r2SCAN+D3(BJ) predicts that monoclinic tetrathiafulvalene (C6H4S4) (at p = 1.5 GPa) has a computed bandgap energy of 1.22 eV.
HSE06 gives Li7TaO6 (R3) (+1.5% shear strain between [0001] and [11-20]) a strong-absorption onset (α = 10 μm⁻¹) of 6.436 eV, a reflectivity R(λ = 589 nm) of 7.822 %, a refractive index at 589 nm of 1.776, an extinction coefficient at 589 nm of 0.000, a refractive index at 193 nm of 2.592 and an extinction coefficient at 193 nm of 0.122.
r2SCAN predicts that rhombohedral perovskite LAO (sheared by +1.5% between the [0001] and [11-20] axes) has a hole conductivity effective mass (directional harmonic mean) of 1.530 m0, a median of the optical transition energies of 9.635 eV, a ΔE vs. the undeformed cell of 0.897 meV atom⁻¹ and a tangential stress of 1.795 GPa.
SevenNet-l3i5 (machine-learned potential) predicts that Mo2TaSi2C5 (P3m1, trigonal) (remark: without LO-TO splitting) has a highest-frequency Γ mode without LO–TO splitting of 902 cm⁻¹.
r2SCAN+rVV10 predicts that K2Al2O2TeS (Pmm2) has a density of states N(E) averaged over approximately EF ± 0.2 eV of 0.165 states/eV per atom.
MS1 gives carbon disulfide (CS2) (Cmce, orthorhombic) (at p = 0.5 GPa) (remark: doubtful) an electron effective mass of 1.25 m0.
rSCAN gives AlHg2AuS4 (I-42m, tetragonal) (remark: doubtful: it includes the strain energy of another functional's geometry) a ΔHf of -0.51 eV per atom.
PBEsol predicts that Cu4Au3Rh (I4/mmm, tetragonal) has an elastic stiffness c33 of 192.0 GPa, an elastic stiffness c44 of 96.15 GPa, a ν_VRH of 0.372, a longitudinal wave speed cL in a polycrystal of 4.196 km/s, a transverse elastic wave velocity in the polycrystal of 1.891 km/s and a ΘD (elastic) of 265.1 K.
MACE-MPA-0 (machine-learned potential) gives Al3Ga3N4Sb2 (P3m1, trigonal) a ΔHf of -0.59 eV per atom.
r2SCAN predicts that FeTaScGe2 (C2/m, monoclinic) has a volume per atom of 15.7 Å³ per atom.
SevenNet-0 (machine-learned potential) predicts that Sn2CoNiPd4 (Pmmm, orthorhombic) has a G_VRH of 40.48 GPa, a Young's modulus (Voigt–Reuss–Hill average) of 111.9 GPa, a ν_VRH of 0.382, a longitudinal wave speed cL in a polycrystal of 4.496 km/s, a transverse elastic wave velocity in the polycrystal of 1.963 km/s and a ΘD (elastic) of 265.1 K.
r2SCAN predicts that Na3InCl6 (R3) has a volume per atom of 24.9 Å³ per atom.
r2SCAN gives CuYO3 (R-3c, rhombohedral) (biaxially strained by -0.8% in the (0001) plane) a strain component in the direction normal to (0001) of 0.773 %.
r2SCAN predicts that GaU (Cmmm, orthorhombic) (relaxed from Cmmm) has a density of states N(E) averaged over approximately EF ± 0.4 eV of 1.239 states/eV per atom and a spin polarisation in the vicinity of the Fermi level of -1.55 %.
SCAN predicts that Al3GaInP5 (R3m, rhombohedral) has a volume per atom of 21.4 Å³ per atom.
SOGGA predicts that MnRhTe (F-43m) has a volume per atom of 18.3 Å³ per atom.
r2SCAN gives MnRb3O4 (I-42m, tetragonal) (at p = 1 GPa) a computed bandgap energy of 1.93 eV.
BEEF-vdW predicts that ZnHgSe2 (Cm, monoclinic) (ε_[11-20] = +1.5%, uniaxial) has a volume per atom of 27.9 Å³ per atom.
GLLB-SC gives MgHCl (P63/mmc) (+0.75% biaxial strain in the (11-20) plane) an electron effective mass of 0.49 m0.
r2SCAN gives cesium hexafluoroscandate (Cs3ScF6) (Fm-3m, cubic) a strong-absorption onset (α = 10 μm⁻¹) of 8.014 eV, a reflectivity R(λ = 589 nm) of 4.376 %, a refractive index at 589 nm of 1.529, an extinction coefficient at 589 nm of 0.000, a refractive index at 193 nm of 1.698 and an extinction coefficient at 193 nm of 0.000.
r2SCAN predicts that ZnSiN2 (R-3m) (on the lattice of ZnCN2) has a mean nearest-neighbor separation of 1.667 angstrom and an average distance from the Si site to its 2 nearest neighbors of 1.546 angstrom.
r2SCAN gives Al3AgPr (I4mm, tetragonal) (biaxially strained by +1.5% in the (100) plane) a volume per atom of 21.1 Å³ per atom.
HSE06 predicts that Pt4UB (P6/mmm, hexagonal) (biaxially strained by +1% in the (11-20) plane) has an average in-plane stress (tensile positive) of 3.406 GPa.
HSEsol gives Cu5NiCoRu3 (P4mm, tetragonal) (at p = 8 GPa) a net spin moment of 0.66 μB/atom.
DD-r2SCANH gives C12H16NiO2S8 (P-1, triclinic) (at p = 4 GPa) a computed bandgap energy of 1.08 eV.
HSE06+D3 predicts that CH7P7O4 (Pc, monoclinic) (biaxially strained by +2% in the (100) plane) has a computed bandgap energy of 1.90 eV.
r2SCAN predicts that AuNaI6 (P-1, triclinic) has a ΔHf of -0.59 eV per atom.
r2SCAN gives FeSi (P21/c) (-0.8% uniaxial strain along [100]) a net spin moment of 0.48 μB/atom. When unstrained FeSi (phase not stated) is measured, the saturation moment per atom is 0.1 μB (5 K, disordered alloy, per Fe atom, magnetisation measurements).
HSE06 predicts that FeCo (Pnma, orthorhombic) has a net spin moment of 2.46 μB/atom. In experiments on FeCo (phase not stated), the saturation moment per atom is 2.4 μB (293 K).
PBEsol gives tetragonal silver indium sulfide (-1.5% axial strain along [110] at fixed cross-section) (remark: doubtful: the gap is so narrow that the bands may be inverted) a hole conductivity effective mass (directional harmonic mean) of 0.151 m0.
PBEsol gives orthorhombic lead(II) bromide a mass density of 6.818 g/cm3, a mean nearest-neighbor separation of 2.974 angstrom, a unit-cell parameter a of 7.951 angstrom, a b-axis lattice constant of 4.679 angstrom, a unit-cell edge length c of 9.610 angstrom and a first-shell ⟨d⟩ at the Br site of 3.108 angstrom. In the lab, PbBr2 (Pnma) shows a density of 6.69 g/cm³ (orthorhombic, 298 K) and a = 8.068, b = 4.767, c = 9.466 Å (diffraction, on the paper's own axes).
revPBE0 gives Hg3MgS2Se2 (Fmm2, orthorhombic) a computed bandgap energy of 1.69 eV.